La2TaSbO8 (space group P2) by HSE06 hybrid DFT → cell volume per atom 13.9 A^3/atom
Ni7O8 (space group Pmmm) by r2SCAN+U → cell volume per atom 9.5 A^3/atom
K2CrCl4 (space group Cmce) by GGA-PBE → cell volume per atom 28.1 A^3/atom
K2LiVCl6 (space group C2/m) by r2SCAN+U+rVV10 → cell volume per atom 23.9 A^3/atom
RbCuO2 (space group Cmcm) by r2SCAN+rVV10 → cell volume per atom 18.9 A^3/atom [experimental value: volume 19.50 Å³/atom (diffraction)]
Re4Os5Pd (space group Amm2), no spin by r2SCAN meta-GGA → cell volume per atom 14.3 A^3/atom
Be5Ga4B6S20 (space group I-4) by HSEsol → cell volume per atom 15.4 A^3/atom
Cs2InSbI6 (space group Fm-3m) by r2SCAN meta-GGA → cell volume per atom 47.9 A^3/atom
columbite-type tin dioxide by r2SCAN+rVV10 → cell volume per atom 11.8 A^3/atom [experimental value: SnO2 (P42/mnm): volume 11.92 Å³/atom (diffraction)]
magnesium selenate (space group Pnma) by r2SCAN meta-GGA → cell volume per atom 12.4 A^3/atom
Sc2IrPt2Ge2 (space group Pbam), spin-unpolarized by r2SCAN meta-GGA → cell volume per atom 16.6 A^3/atom
BaPb4WO8 (space group P-4n2) by r2SCAN meta-GGA → cell volume per atom 20.0 A^3/atom